crystal  space group  system  functional  ionization energy [eV]  expt.
Hf2ZrTiSe8  P2/m  sheet, 2 layers  DFT-r2SCAN  5.70  -
TlYSeTe(11-20) surface  P-6m2, No. 187  10.5-Å-thick slab  mBEEF  4.64  -
Hg3ZnTe4  I-42m  (100) surface, 9.6 Å film  DFT-PBEsol  5.22  -
ilmenite-type calcium stannate(10-11) surface  -  18.2-Å-thick slab  HISS+SOC  6.67  CaSnO3 (Pnma): ionisation energy 8.207 eV (film, 17 nm, in situ UPS)
GaAl4AsSb4  Imm2  (010) surface, 10.7 Å film  DFT-r2SCAN  5.07  -
K2NaScF6  I4/m  (100) surface, 11.9 Å film  HSE12s  8.66  -
MgPb2SSe2  Imm2  (010) surface, 11.8 Å film  DFT-HSE06  4.52  -
AgZnPS4  I-4  (100) surface, 8.5 Å film  DFT-HSE06  6.78  -
RbSrCl2Br  P4/mbm  (100) surface, 11.4 Å film  SCAN  6.95  -
NbLa2MgO6(11-20) surface  R-3, No. 148  5.7-Å-thick slab  DFT-PBEsol  3.23  -
CdK2GeSe4  -  (100) film, approximately 8 Å thick, indexed in the ordered unit cell, with Te on the outermost Se sites  HISS+SOC  5.82  -
Bi2CsF7(100) surface  Cmmm, No. 65  7.3-Å-thick slab  DFT-HSE06  7.31  -
MoTe2  -  Cr substituting for Mo in a sheet, 1 in 12  DFT-r2SCAN  5.04  -
TlPbCsCl6(11-20) surface  P312, No. 149  3.6-Å-thick slab  DFT-HSE06  7.55  -
rhenium ditelluride (ReTe2)  P-1, No. 2  sheet, N = 2 layers  r²SCAN+rVV10+SOC  4.63  -
Ag2SrTe2(100) surface  I4/mmm, No. 139  4.2-Å-thick slab  DFT-PBEsol  3.69  -
ZnRbP(11-20) surface  P-6m2, No. 187  8.1-Å-thick slab  DFT-HSE06  3.68  -
Cs3BP2(110) surface  C2/c, No. 15  6.6-Å-thick slab  DFT (LDA)  2.02  -
Sn3Se3S  P21/m, No. 11  sheet, N = 2 layers  HISS  5.19  -
AlYSi(110) surface  I41md, No. 109  4.3-Å-thick slab  DFT-PBEsol  3.86  -
Ni2SrP2(100) surface  I4/mmm, No. 139  3.9-Å-thick slab  HISS  5.17  -
silver aluminum sulfide (AgAlS2)  Pna21, No. 33  (010) face, 3.9-Å-thick slab  HISS  7.37  -
GaI2  C2  (100) surface, 16.5 Å film  DFT-r2SCAN  6.65  -
PtRb2Te2(100) surface  Immm, No. 71  4.0-Å-thick slab  HISS+SOC  4.21  -
CdInSbSe  -  (11-20) film, about 9 Å thick (on the ordered crystal's own axes), with P for the outermost Sb  DFT (LDA)  5.49  -
Ga2PBi(110) surface  I-42d, No. 122  10.4-Å-thick slab  WC  4.63  -
ordered MgSe0.8Te0.2(100) surface  I-4m2, No. 119  8.6-Å-thick slab  DFT-r2SCAN  5.77  -
corundum-type indium oxide(11-20) surface  -  8.3-Å-thick slab  DFT-r2SCAN  6.82  In2O3 (Ia-3): ionisation energy 8.15 eV
HfNH  F-43m  (110) surface, 7.0 Å film  DFT-PBEsol  4.45  -
ordered HgSe0.6Te0.4(010) surface  Imm2, No. 44  11.1-Å-thick slab  DFT-PBEsol  5.00  -
CuGePS(11-20) surface  R3m, No. 160  5.6-Å-thick slab  HISS  5.98  -
GaBN2(11-20) surface  P3m1, No. 156  5.7-Å-thick slab  DFT-PBEsol  5.23  -